Computed values

Zr6Ni7Sn6 (031) (C222); DFT-r2SCAN; work function 4.2 eV
Hf2TeI2 (0001) (R3m); r²SCAN+rVV10; work function 3.0 eV
Zr2S (10-13) (P6_3/mmc); r²SCAN+rVV10; work function 3.7 eV
Li6Bi7Te14 (3-1-24) (R-3); r²SCAN+rVV10; work function 5.1 eV
Y6Hf12Ga4N9 (20-1) (C2/m); DFT-r2SCAN; work function 3.0 eV
Y6Pt7Cu (14-50) (R-3); DFT-r2SCAN; work function 3.5 eV
NaGe (120) (I4_1/a); DFT-r2SCAN; work function 2.9 eV
Nd2Re3B6 (11-1) (C2/c); DFT-r2SCAN; work function 3.4 eV
PbCl2-type ZrSb2 (210); DFT-r2SCAN; work function 4.4 eV
Ti2CoAl2Si (110) (Cmcm); DFT-r2SCAN; work function 3.9 eV
Ba2O (201) (P4/nmm); r²SCAN+rVV10; work function 2.2 eV
ScIr2Si2 (I4/mmm), (116) surface; DFT-r2SCAN; work function 4.4 eV
Mg4Ir6PtAs6 (211) (Im-3m); DFT-r2SCAN; work function 4.2 eV
LuRh2B2 (I4/mmm), (116) surface; DFT-r2SCAN; work function 3.9 eV
BiTe2 (10-10) (P-3m1); rev-vdW-DF2; work function 4.6 eV
La3NiBi (100) (Pnma); DFT-r2SCAN; work function 2.6 eV
Ti2IrPd2 (001) (I4/mmm); DFT-r2SCAN; work function 4.7 eV
Sr2Pt (331) (Fm-3m); r²SCAN+rVV10; work function 2.7 eV
Zr2Cu3 (I4/mmm), (105) surface; DFT-r2SCAN; work function 3.9 eV
Mg6Rh5Au (132) (Cmmm); DFT-r2SCAN; work function 4.3 eV
Ni3Cu2Al4Ge2 (P-3m1), (0001) surface, no spin; DFT-r2SCAN; work function 5.2 eV
HfIrGe (100) (Pnma); DFT-r2SCAN; work function 3.2 eV
ScAlTe3Cl (P-3m1), (0001) surface; r²SCAN+D4; work function 7.2 eV
Zr2Au3Al4 (021) (Cmce); DFT-r2SCAN; work function 4.5 eV
α-Zr (20-23) (P6_3/mmc); DFT-r2SCAN; work function 3.6 eV [measured: Zr (P63/mmc): work function 4.05 eV (photoelectric measurement)]
CaNi2As2 (001) (I4/mmm), ISPIN = 1; DFT-r2SCAN; work function 2.5 eV
MnNi2 (Immm), (001) surface; DFT-r2SCAN; work function 3.8 eV
TaNi2Pt (100) (Pmn2_1), ISPIN = 1; DFT-r2SCAN; work function 4.9 eV
ScCo2P2 (I4/mmm), (001) surface; DFT-r2SCAN; work function 3.2 eV
TiNbAl2 (201) (Cmmm); DFT-r2SCAN; work function 4.1 eV
LaGa6 (101) (Cmcm); DFT-r2SCAN; work function 4.1 eV
BaNi2P4 (001) (Cccm), ISPIN = 1; DFT-PBEsol; work function 3.0 eV